Simulation summary

## Cu2ZnZrSe4 [I-42m]
MACE-MPA-0 (machine-learned potential) results
volume: 23.9 Å³ per atom

## CaMgRh2N2 [Fmmm]
hybrid DFT (HSE06) results
lowest optical phonon at the zone centre (negative if imaginary): 49.72 cm⁻¹

## MgHgS2 [R-3m], pressurized to 6 GPa
GW (G0W0@r²SCAN) results
calculated band gap: 2.46 eV

## Ga3NPSb [P3m1]
PET-MAD-S 1.6 (machine-learned potential) results
formation energy: -0.08 eV per atom

## scheelite-type bismuth arsenate, -1.5% biaxial strain parallel to (110)
DFT (PBEsol) results
volume: 12.4 Å³ per atom
experimental value: unstrained BiAsO4 (I41/a): volume 12.58 Å³/atom (diffraction)

## AgZnPO4 [I-4]
hybrid DFT (HSE06) results
formation energy: -1.75 eV per atom

## HfPd2O6 [P-31m]
MACE-MPA-0 (machine-learned potential) results
volume: 11.6 Å³ per atom

## lithium tetraiodoaluminate [I-4]
mBJ results
electron effective mass: 1.09 electron masses